DFT results

compound & space group & case & functional & remark & result & measured \\
\hline
Ti₃IrCo₂ & #164 & (101̄0) surface plane, 3.7 Å slab & DFT (PBEsol) & - & surface energy 2.46 J/m^2 & - \\
Nb2Co3Zn2 & R-3m & (0001) surface, 19.0 Å film & BLYP & - & workfunction 3.42 eV & - \\
MnCoAlB₂ & #38 & - & HSEsol & - & computed energy gap 0.00 eV & - \\
Pb₃O₄ & #55 & Co incorporated on the Pb sublattice (Co_Pb) (site 1 of 2), site fraction 1/12 & r2SCAN meta-GGA & - & computed largest spacing between adjacent energy levels near the Fermi level 0.312 eV; computed occupied-unoccupied gap 0.312 eV & undoped Pb3O4 (P42/mbc): band gap 2.1 eV (powder, optical) \\
Zn4SSe3 & Cm & - & HSE06 hybrid DFT & - & computed energy gap 2.46 eV & - \\
CsVMo₂O₈ & #147 & W incorporated on the Mo sublattice (W_Mo), site fraction 1/6 & rMS-RPBEl & doubtful: it includes the strain energy of another functional's geometry & substitutional energy -0.45 eV & - \\
HfZrS₂Se₂ & - & P incorporated on the Se sublattice (P_Se) (site 1 of 4) in a sheet, site fraction 1/12 & HSE06 hybrid DFT & - & computed largest spacing between adjacent energy levels near the Fermi level 1.365 eV; computed occupied-unoccupied gap 0.000 eV & - \\
CaTaAs₂ & #166 & La incorporated on the Ca sublattice (La_Ca), site fraction 1/7 & HSE06 hybrid DFT & - & electronic DOS in a window of about ±0.4 eV centered on the Fermi energy 0.350 states/eV per atom & - \\